| formula | space group | case | measured | theory | result |
|---|---|---|---|---|---|
| Mg3B2O2 | R-3m | - | - | DFT (r2SCAN) | incompressibility 158 GPa |
| LiSbTe2 | #166 | (10-11) surface | - | DFT (r2SCAN) | γ_surf 0.3 J m⁻² |
| Bi17CaMg18Na17Rh | #99 | - | - | hybrid DFT (HSE06) | computed electronic band gap 0.0 eV |
| Lu7Pt16Cu8Si | P4/mmm | - | - | DFT (r2SCAN) | incompressibility 175 GPa |
| Y2RhIrW2O12 | Pc | - | - | DFT (r2SCAN) | theoretical density 8.08 g cm⁻³; signed distance to the hull of all other phases (positive above) 42 meV atom⁻¹; crystal binding energy relative to isolated atoms 6.32 eV atom⁻¹ |
| thallium nickel sulfide (Tl3Ni6S8) | #38 | (001) surface, slab: large | - | the study of adsorption in BEEF-vdW (on RPBE's structures) | σ_BEEF-vdW(ΔE_ads(H)) 0.14 eV; BEEF-vdW uncertainty in the adsorption energy of CO 0.09 eV; standard deviation of E_ads(H) − E_ads(CO) over the BEEF-vdW ensemble 0.19 eV |
| Hf9GeTe17 | P3m1 | - | - | DFT (r2SCAN) | magnetic moment 0.0 μ_B/atom |
| sodium beryllium zinc phosphide (Na3Be2ZnP3) | #63 | - | - | DFT (r2SCAN) | theoretical density 2.52 g cm⁻³; signed distance to the hull of all other phases (positive above) 2 meV atom⁻¹; crystal binding energy relative to isolated atoms 3.08 eV atom⁻¹ |
| AuGe7O48V16 | #1 | - | - | r2SCAN+U | Debye average elastic wave velocity (vm) 4.32 km s⁻¹; longitudinal sound velocity along the fastest direction 8.92 km s⁻¹; minimum sound velocity over all directions 2.79 km s⁻¹; acoustic impedance Z (polycrystal) 38.4 MRayl; Cahill minimum thermal conductivity κ_min at 300 K 1.39 W/mK |
| actinium bismuth oxide (Ac2BiO2) | #64 | (310) surface | - | DFT (r2SCAN) | γ_surf 0.8 J m⁻² |
| CsCuLa2Se3Te | #63 | - | - | hybrid DFT (HSE06) | computed electronic band gap 1.9 eV |
| titanium boride (TiB) | #63 | without spin polarization | TiB (Pnma): volume = 10.67 Å³/atom (diffraction) | DFT (r2SCAN) | volume 11 A^3/atom |
| Ag7NiAl7HfTe16 | P2 | - | - | HSEsol | computed electronic band gap 1.2 eV |
| lutetium yttrium sulfide (LuY3S6) | #11 | - | - | r2SCAN+rVV10 | incompressibility 89 GPa |
| manganese tantalum nitride (Mn2TaN3) | #36 | V(Ta)^0 center | - | DFT (r2SCAN) | vacancy-induced change in total magnetic moment 1 Bohr magnetons |
| CoNi2 | Cmcm | - | - | DFT (r2SCAN) | heat of formation 0.0 eV atom⁻¹ |
| strontium calcium lead sulfide (SrCa2Pb4S7) | #12 | - | - | r2SCAN+rVV10 | theoretical density 5.66 g cm⁻³; signed distance to the hull of all other phases (positive above) 21 meV atom⁻¹; crystal binding energy relative to isolated atoms 4.30 eV atom⁻¹ |
| Na7Bi2Nb5O21 | R3 | - | - | DFT (r2SCAN) | magnetic moment 0.0 μ_B/atom |
| CrGe3Sn3Te7 | #146 | - | - | DFT (r2SCAN) | volume 29 A^3/atom |
| potassium vanadium oxide (KVO3) | #57 | - | formation enthalpy = -1170 kJ/mol, or -2.425 eV/atom (orthorhombic) | DFT (r2SCAN) | heat of formation -2.5 eV atom⁻¹ |
| B2Po2O7 | C2/m | (11-1) surface | - | DFT (PBEsol) | γ_surf 0.2 J m⁻² |
| ringwoodite (Mg2O4Si) | - | - | - | r2SCAN+rVV10 | magnetic moment 0.0 μ_B/atom |
| Ba2BeSiO2N2 | C2/m | - | - | r2SCAN+rVV10 | incompressibility 107 GPa |
| Ta4TeS7 | P3m1 | scheme: MBD-FI, parts: layers | - | HSE06+TS (on r2SCAN+rVV10's structures) | exfoliation energy from HSE06 with the Tkatchenko–Scheffler correction 33.2 meV Å⁻² |